Calculated properties

Task: estimate the r²SCAN result for AlW4Mo5 (P4/mmm, No. 123).
Answer: electronic density of states near the Fermi level (within about 0.2 eV) 0.681 states/eV per atom, Voigt–Reuss–Hill shear modulus 114.3 GPa, E_Hill 298.9 GPa, C11 458.2 GPa, C12 163.8 GPa and C13 176.7 GPa

Q: What does rSCAN give for Ag2Pd5Te (I4mm, No. 107)?
A: The electronic density of states near the Fermi level (within about 0.2 eV) is 0.414 states/eV per atom.

Task: estimate the optPBE-vdW result for Ga5Al3Ca2 (Amm2, No. 38) (biaxially strained by +1% in the (010) plane).
Answer: electronic density of states near the Fermi level (within about 0.2 eV) 0.239 states/eV per atom, elastic strain energy 1.158 meV per atom and average in-plane normal stress (+ tensile, − compressive) 0.996 GPa

Q: What does rev-vdW-DF2 give for Ag4PdCa5 (P4/mmm, No. 123) (ε_[100] = +1%, uniaxial)?
A: The electronic density of states near the Fermi level (within about 0.2 eV) is 0.599 states/eV per atom.

Task: estimate the vdW-DF-C09 result for TaZrHfS6 (Cm, No. 8).
Answer: electronic density of states near the Fermi level (within about 0.2 eV) 0.337 states/eV per atom

Task: estimate the TASK result for Y6Mg2N (Fm-3m, No. 225) (biaxially strained by -1.6% in the (001) plane).
Answer: electronic density of states near the Fermi level (within about 0.2 eV) 0.537 states/eV per atom

Task: estimate the GGA-PBEsol result for D019 Ti3In (P63/mmc) (-0.5% biaxial strain in the (0001) plane).
Answer: electronic density of states near the Fermi level (within about 0.2 eV) 0.994 states/eV per atom, elastic strain energy 1.158 meV per atom and average in-plane normal stress (+ tensile, − compressive) -1.212 GPa

Task: estimate the HSE result for Ti5Ta (P6/mmm, No. 191).
Answer: electronic density of states near the Fermi level (within about 0.2 eV) 0.639 states/eV per atom

Task: estimate the WC result for Sc2InS (R-3m) (-1.5% uniaxial strain along [1-100]).
Answer: electronic density of states near the Fermi level (within about 0.2 eV) 0.520 states/eV per atom and mean carrier speed at the Fermi energy 3.882 10⁵ m/s

Q: What does BEEF-vdW give for Sn3S2Te4 (P3m1)?
A: The electronic density of states near the Fermi level (within about 0.2 eV) is 0.295 states/eV per atom.

Task: estimate the HSE result for NiMnSeS (Pmm2, No. 25).
Answer: electronic density of states near the Fermi level (within about 0.2 eV) 0.251 states/eV per atom and mean carrier speed at the Fermi energy 6.997 10⁵ m/s

Task: estimate the HSE result for NaAc2OsSe6 (Fm-3m).
Answer: electronic density of states near the Fermi level (within about 0.2 eV) 0.799 states/eV per atom

Task: estimate the GGA-PBEsol result for MnFe2Si (Fm-3m) (remark: doubtful: the average over energy may be far from the value at the Fermi level itself, and can even change the other way).
Answer: electronic density of states near the Fermi level (within about 0.2 eV) 1.002 states/eV per atom

Task: estimate the GGA-PBEsol result for Pt5Ni2 (I4/mmm) (+1.5% uniaxial strain along [110]).
Answer: electronic density of states near the Fermi level (within about 0.2 eV) 1.728 states/eV per atom, spin polarisation of the electronic states near the Fermi level -13.89 %, largest local spin magnetic moment μ_spin 0.587 μ_B, elastic strain energy 1.787 meV per atom and stress along the uniaxial loading direction (positive for tension) 2.781 GPa

Q: What does r²SCAN give for Ga2Co5Fe (I4/mmm, No. 139) (ε_[100] = +2%, uniaxial)?
A: The electronic density of states near the Fermi level (within about 0.2 eV) is 0.543 states/eV per atom, the spin polarisation of the electronic states near the Fermi level is -42.29 % and the largest local spin magnetic moment μ_spin is 3.012 μ_B.

Q: What does HSE give for MnLaSi2 (Cmcm, No. 63)?
A: The electronic density of states near the Fermi level (within about 0.2 eV) is 0.218 states/eV per atom, the spin polarisation of the electronic states near the Fermi level is 0.40 % and the largest local spin magnetic moment μ_spin is 4.133 μ_B.
Experimentally, it has an ordered moment of 2.07 μB (for Mn, give or take 0.19, at 2 K, by neutron diffraction, on a powder).

Q: What does WC give for AlAg6Ni (P4/mmm, No. 123)?
A: The electronic density of states near the Fermi level (within about 0.2 eV) is 0.437 states/eV per atom.

Task: estimate the GGA-PBEsol result for AuMgBa (P-62m, No. 189) ([11-20] axis strained by +3%, remaining dimensions unchanged) (remark: doubtful: the cells may differ in a second way, such as a distortion that only some of them made, so their differences needn't come from the stated change).
Answer: electronic density of states near the Fermi level (within about 0.2 eV) 0.765 states/eV per atom

Q: What does LDA (VWN) give for Ni3VTi2 (R-3m, No. 166)?
A: The electronic density of states near the Fermi level (within about 0.2 eV) is 1.380 states/eV per atom.

Task: estimate the r²SCAN result for Zn2Ag5Hg (I4/mmm, No. 139) (remark: doubtful: the k-mesh, or the interpolation on it, may be too coarse).
Answer: electronic density of states near the Fermi level (within about 0.2 eV) 0.277 states/eV per atom

Q: What does HSE give for TaPd6Al (P4/mmm) (-1% uniaxial strain along [001])?
A: The electronic density of states near the Fermi level (within about 0.2 eV) is 0.115 states/eV per atom.

Q: What does TPSS give for SrHg5P4 (P-3m1)?
A: The electronic density of states near the Fermi level (within about 0.2 eV) is 0.247 states/eV per atom.

Q: What does LDA give for CrTi2 (I4/mmm, No. 139) (biaxially strained by -1.5% in the (001) plane)?
A: The electronic density of states near the Fermi level (within about 0.2 eV) is 1.710 states/eV per atom, the mean carrier speed at the Fermi energy is 2.528 10⁵ m/s, the elastic strain energy is 6.092 meV per atom and the average in-plane normal stress (+ tensile, − compressive) is -3.931 GPa.

Q: What does r²SCAN give for Ir3CeB (Pm-3m, No. 221) (-2.4% biaxial (001) strain at constant perpendicular cell length)?
A: The electronic density of states near the Fermi level (within about 0.2 eV) is 1.011 states/eV per atom, the spin polarisation of the electronic states near the Fermi level is 73.90 % and the largest local spin magnetic moment μ_spin is 0.349 μ_B.

Q: What does AM05 give for Ga2Mn2Y2B (C2/m, No. 12) (biaxially strained by -0.5% in the (100) plane)?
A: The electronic density of states near the Fermi level (within about 0.2 eV) is 0.612 states/eV per atom.

Task: estimate the BEEF-vdW result for Ti2Ge (I4/mcm).
Answer: electronic density of states near the Fermi level (within about 0.2 eV) 0.543 states/eV per atom

Task: estimate the GGA-PBEsol result for CoVAl (I4mm).
Answer: electronic density of states near the Fermi level (within about 0.2 eV) 0.950 states/eV per atom, mean carrier speed at the Fermi energy 2.040 10⁵ m/s, Voigt–Reuss–Hill shear modulus 96.17 GPa, E_Hill 246.2 GPa, C11 294.0 GPa and C12 118.0 GPa

Q: What does HSE give for CoFeTaTi (F-43m, No. 216) (remark: doubtful)?
A: The electronic density of states near the Fermi level (within about 0.2 eV) is 0.302 states/eV per atom, the spin polarisation of the electronic states near the Fermi level is 55.93 % and the largest local spin magnetic moment μ_spin is 2.071 μ_B.

Task: estimate the TPSS result for CuAg9 (P4/m, No. 83) (biaxially strained by +3% in the (100) plane).
Answer: electronic density of states near the Fermi level (within about 0.2 eV) 0.273 states/eV per atom

Q: What does r2SCAN+D3(BJ) give for Pd2Pt5Cd (I4/mmm, No. 139)?
A: The electronic density of states near the Fermi level (within about 0.2 eV) is 1.087 states/eV per atom.

Task: estimate the MS-B86bl result for U2KS6 (Immm, No. 71).
Answer: electronic density of states near the Fermi level (within about 0.2 eV) 1.125 states/eV per atom, spin polarisation of the electronic states near the Fermi level 90.53 % and largest local spin magnetic moment μ_spin 1.788 μ_B

Task: estimate the BEEF-vdW result for Au3Y4Sb (I4/mmm, No. 139) (lattice parameters set to Ca4Au3Sb values).
Answer: electronic density of states near the Fermi level (within about 0.2 eV) 0.980 states/eV per atom